At the PBEsol level, a sheet of Ir3RhAs4I4 (remark: doubtful) shows a WF of 4.6 eV.
According to PBE0@PBE, a 2D sheet of PbCdTe2 (R3m, No. 160) (1 layer) (remark: doubtful) has an IP of 6.4 eV.
At the PBE+D3 level, rhombohedral Bi2Se3 (R-3m) shows a theoretical smallest direct gap of 0.204 eV. When it is measured, the band gap is 0.2 eV (trigonal layered, optical measurement).
According to PBEsol, the (11-20) face of Ga2NP (R3m, No. 160) (5.3 Å film) has a surface energy γ of 0.8 J m-2.